SevenNet-0 (machine-learned potential) predicts that Rh₂CoAl₃ [Cmmm] (remark: without LO-TO splitting) has a highest optical phonon frequency at Γ of 308 cm-1.
DFT-PBEsol gives CdCu2I4 [I-42m] (remark: without LO-TO splitting) a highest optical phonon frequency at Γ of 150 cm-1.
DFT (LDA) predicts that NaCaP [F-43m] (remark: without LO-TO splitting) has a highest optical phonon frequency at Γ of 245 cm-1.
DFT-r2SCAN predicts that α-niobium(IV) oxide [I4₁/a] (remark: without LO-TO splitting) has a highest optical phonon frequency at Γ of 776 cm-1.
In the lab, TaAs (I41md) shows a highest zone-centre phonon of 260.9 cm⁻¹ (non-centrosymmetric body-centred tetragonal, single crystal, 300 K, polarized Raman scattering). DFT-PBEsol predicts that tantalum monoarsenide [I4₁md] (remark: without LO-TO splitting) has a highest optical phonon frequency at Γ of 260 cm-1.
PET-OMat-S (machine-learned potential) predicts that Ga₂Al₅As₄Sb₃ [R3m] (remark: without LO-TO splitting) has a highest optical phonon frequency at Γ of 359 cm-1.
DFT-PBEsol predicts that AgHg2GaTe4 [I-42m] (remark: without LO-TO splitting) has a highest optical phonon frequency at Γ of 192 cm-1.
PET-MAD-S 1.6 (machine-learned potential) predicts that Hf₁₀Ga₆N [P-31m] (remark: without LO-TO splitting) has a highest optical phonon frequency at Γ of 433 cm-1.
SevenNet-0 (machine-learned potential) gives Mo₄HfSiN₂ [P-6m2] (remark: without LO-TO splitting) a highest optical phonon frequency at Γ of 468 cm-1.
PET-MAD-S 1.6 (machine-learned potential) gives Ta₄AuC₂Bi [P-6m2] (remark: without LO-TO splitting) a highest optical phonon frequency at Γ of 606 cm-1.
SevenNet-l3i5 (machine-learned potential) predicts that Cd₅S₃SeTe [R3m] (remark: without LO-TO splitting) has a highest optical phonon frequency at Γ of 238 cm-1.
SevenNet-l3i5 (machine-learned potential) predicts that Pb₃SiC [Cm] (remark: doubtful: it relaxed to a cell whose proportions differ from the given one's by over 8%; without LO-TO splitting) has a highest optical phonon frequency at Γ of 916 cm-1.
PBEsol+D3(BJ) gives LiHg₂TlTe₄ [I-42m] (remark: without LO-TO splitting) a highest optical phonon frequency at Γ of 384 cm-1.
PET-MAD-S 1.6 (machine-learned potential) predicts that Mg₃Sn₃Se₂Te₄ [C2/m] (remark: without LO-TO splitting) has a highest optical phonon frequency at Γ of 218 cm-1.
MACE-MPA-0 (machine-learned potential) predicts that Sr₆AgIn [I4/mmm] (remark: without LO-TO splitting) has a highest optical phonon frequency at Γ of 110 cm-1.
EAM (force field) gives PtAg₆ [I4/mmm] (remark: without LO-TO splitting) a highest optical phonon frequency at Γ of 174 cm-1.
rVV10 gives TaWV₂S₈ [P3m1] (remark: without LO-TO splitting) a highest optical phonon frequency at Γ of 402 cm-1.
DFT-PBEsol predicts that MnPt₅Ga₄ [P4/mmm] (remark: without LO-TO splitting) has a highest optical phonon frequency at Γ of 239 cm-1.
PET-MAD-S 1.6 (machine-learned potential) gives Sr₂CN₂Cl₂ [P-3m1] (remark: without LO-TO splitting) a highest optical phonon frequency at Γ of 2071 cm-1.
PET-OMat-S (machine-learned potential) predicts that Ni₂Mo₂Si₃Ge [P4mm] (remark: without LO-TO splitting) has a highest optical phonon frequency at Γ of 315 cm-1.
Stillinger-Weber (force field) gives CdHgZn₂S₄ [Pm] (remark: without LO-TO splitting) a highest optical phonon frequency at Γ of 451 cm-1.
SevenNet-0 (machine-learned potential) predicts that Re₄CrSi₃ [I4/mcm] (remark: without LO-TO splitting) has a highest optical phonon frequency at Γ of 380 cm-1.
DFT-PBEsol gives Mn₆WFe [Amm2] (remark: doubtful; without LO-TO splitting) a highest optical phonon frequency at Γ of 304 cm-1.
PET-OMat-S (machine-learned potential) gives MgIn2SiTeSe3 [Cm] (remark: without LO-TO splitting) a highest optical phonon frequency at Γ of 391 cm-1.